Simulation summary

| compound | space group | system | theory | result | measured |
|---|---|---|---|---|---|
| HgGaO2 | C2/m | - | r2SCAN meta-GGA | density 9.26 g cm⁻³; energy above the convex hull of competing phases 20 meV/atom; cohesive energy (E$_{coh}$) 3.63 eV atom⁻¹ | - |
| Sn2 Zr1(111) surface | Fddd | - | r2SCAN meta-GGA | surface energy 0.83 J m-2 | - |
| Cu1 Ho2 Ni2(001) surface | Immm | NSP calculation | r2SCAN meta-GGA | WF 2.79 eV | - |
| LaSc2O4 | C2/m | neutral O vacancy | r2SCAN meta-GGA | change in total supercell magnetisation on introducing a vacancy 1.51 Bohr magnetons | - |
| Rb2 Sn1 Te3 | P$\bar{1}$ | - | HSE06 hybrid DFT | calculated minimum direct energy gap 2.01 eV | - |
| N2 Na1 Re1 | P2$_{1}$/m | - | r2SCAN meta-GGA | enthalpy of formation -0.27 eV atom⁻¹ | - |
| copper indium telluride | I$\bar{4}$2d | - | DD-RSH-CAM with spin-orbit coupling | calculated energy band gap 1.08 eV | band gap 0.95 eV |
| Al1 Ga1 Ge1 O5(015) surface | Pnma | - | r2SCAN meta-GGA | surface energy 0.81 J m-2 | - |
| actinium iodide | P$\bar{3}$1m | NSP calculation | r²SCAN+rVV10 | density 4.95 g cm⁻³; cohesive energy (E$_{coh}$) 3.77 eV atom⁻¹ | - |
| Al6 Cs1 K1 N4 O4 | C222 | - | r2SCAN meta-GGA | mean atomic volume 12.4 Å^3/atom | - |
| Hf1 K1 O6 Ti1 Y1 | P2$_{1}$/c | - | r²SCAN+rVV10 | density 5.75 g cm⁻³; energy above the convex hull of competing phases 35 meV/atom; cohesive energy (E$_{coh}$) 6.86 eV atom⁻¹ | - |
| Au1 Ga1 O2 | R$\bar{3}$m | - | HSEsol | magnetic moment per atom 0.00 μB per atom | - |
| Br4 F2 Hf3 N6 S8 W4 Zr3 | R3 | - | r2SCAN meta-GGA | calculated energy band gap 1.57 eV | - |
| Bi1 Sb3 Y4 | R$\bar{3}$m | - | r2SCAN meta-GGA | calculated energy band gap 0.00 eV | - |
| Al3 Co1 Nb1 Sc1(10$\bar{1}$1) surface | P6$_{3}$mc | - | r2SCAN meta-GGA | surface energy 1.90 J m-2 | - |
| F1 Gd1 O2 Sr1 | Pnma | - | r2SCAN meta-GGA | mean atomic volume 16.4 Å^3/atom | - |
| Ba1 Ni2 P4 | Cccm | - | DFT (PBEsol) | magnetic moment per atom 0.00 μB per atom | - |
| Hf7 N10 Nb2 Rb1 | P$\bar{6}$m2 | - | r2SCAN meta-GGA | enthalpy of formation -1.62 eV atom⁻¹ | - |
| Ga6 Ir1 Na4 Pt6(211) surface | Im$\bar{3}$m | - | r2SCAN meta-GGA | WF 3.46 eV | - |
| Ge11 Sc16 Se1 | P$\bar{4}$ | - | r2SCAN meta-GGA | bulk modulus K 86 GPa | - |
| F48 In7 Pb1 Sc7 Ti1 | P1 | - | r²SCAN0 | density 3.76 g cm⁻³ | - |
| As1 Hf1 Rb1 S1 | P4/nmm | - | r2SCAN meta-GGA | magnetic moment per atom 0.00 μB per atom | - |
| Ni1 O4 V2 | Imma | - | r2SCAN meta-GGA | enthalpy of formation -2.19 eV atom⁻¹ | - |
| ThCN | C2/m | - | r2SCAN meta-GGA | bulk modulus K 106 GPa | - |